C13H14Cl2CoN2 (Imm2): calculated and measured properties

### Volume
| source | value | notes |
|---|---|---|
| r2SCAN+rVV10 | 9.73 Å³/atom | calculated |
| lab | 10.28 Å³/atom | 293 K, diffraction |